Computed values

Si by PW91 => volume 20 Å3/atom; vs lab value: volume 20.02 Å³/atom (298 K, diffraction)
ZnGeN2 (R3m), (11-20) surface, 4.8 Å film by r2SCAN meta-GGA => EA 5.0 eV
Fe2CoPd (P4/mmm) by GGA-PBE => bulk modulus B 174 GPa
SnPtS4 (P-3m1) by r2SCAN+D3(BJ) => unit-cell parameter a 3.597 angstrom, lattice constant c 11.14 angstrom
AsI3 (P-31m), sheet, 3 layers by HSE06+D3(BJ) => valence band maximum below the vacuum level 6.6 eV
MgZnTe2 (P3m1), (11-20) surface, film thickness 8.8 Å by DFT-LDA => EA 3.7 eV
SnGe2SSe2 (P3m1) by PET-OMAD-S (machine-learned potential) => second-order elastic constant C44 37.90 GPa, Poisson's ratio (Voigt–Reuss–Hill average) 0.266, isotropic aggregate VP 3.786 km s⁻¹, transverse acoustic velocity vT in polycrystalline form 2.136 km s⁻¹, ΘD (elastic) 250.5 K
1T-PtSe2 (P-3m1), sheet, 1L nanosheet by rev-vdW-DF2 => EA 4.6 eV
Pb2SSe (R-3m), neutral Se vacancy, 28-atom cell, from the pure elements by GGA-PBE => defect formation enthalpy ΔHf 2.2 eV
Nb2CAs MAX phase, N_{C} center, doped with 12.5% nitrogen by r2SCAN meta-GGA => unit-cell parameter a 3.343 angstrom, lattice constant c 11.86 angstrom, mean distance between the dopant and its 6 nearest neighbours 2.229 angstrom, atomic volume change ΔΩ/Ω0 -0.163 %
Bi2Sb2SeSTe4, sheet by SCAN => hole effective mass mh* harmonically averaged over directions 0.425 m₀, E_mix (reference: BiSbSeTe2 and BiSbSTe2 sheets of the same type) 2.046 meV atom⁻¹
SrMg2 (P63/mmc), neutral V_{Mg} center (site 1 of 2), 36-atom host supercell by r2SCAN meta-GGA => DOS within ~0.4 eV of EF 0.661 states/eV per atom